Computed values

compound; space group; functional; result; observed
Al4InAgTe8; C2; r²SCAN+rVV10; "hole mass (at 4° from the normal to the bc plane) 0.48 m_e; hole mass (along b) 1.1 m_e; hole mass (at 4° from c) 3.1 m_e"; -
Nb2VCo3; P63/mmc; r²SCAN; "colour CIELAB (L*) 83; colour CIELAB (a*) -1; colour CIELAB (b*) 1; colour CIELAB (C*) 1"; -
triclinic Dy2Si2O7; -; r²SCAN; "elastic constant (C45) -11.4 GPa; elastic constant (C46) -7.1 GPa; elastic constant (C56) -4.1 GPa"; -
C6H12O; Pc; r²SCAN+rVV10 shifted to the HSE06 gap; "refractive index at 589 nm (along b) 1.58; refractive index at 589 nm (at 15° from a) 1.59; refractive index at 589 nm (at 33° from c) 1.60"; -
Rb7SmFe6O34P8; P-1; r²SCAN+U; "elastic constant (C44) 36.8 GPa; elastic constant (C55) 24.2 GPa; elastic constant (C66) 27.1 GPa; elastic constant (C14) 6.2 GPa; elastic constant (C15) -0.7 GPa; elastic constant (C16) 15.2 GPa"; -
Fe2YBa3O8; P-3m1; r²SCAN+U; "electrons per atom (filled shells, Ba 5p) 5.9; band centre from the Fermi level (filled shells, Ba 5p) -11.41 eV; electrons per atom (filled shells, Y 4d) 1.3; band centre from the Fermi level (filled shells, Y 4d) -3.08 eV; electrons per atom (filled shells, Fe 3d) 5.7; band centre from the Fermi level (filled shells, Fe 3d) -4.97 eV"; -
BiAgS2; R-3m; r²SCAN shifted to the HSE06 gap + SOC; "refractive index at 589 nm (across c) 5.00; refractive index at 589 nm (along c) 5.33"; -
MoO3; Pnma; HSE; "calculated least direct gap 2.99 eV; calculated band gap with spin-orbit coupling 2.97 eV"; "band gap 2.9 eV; MoO3 (orthorhombic alpha-MoO3, Pnma): smallest direct gap 3.2 eV (nanostructure, diffuse reflectance spectroscopy)"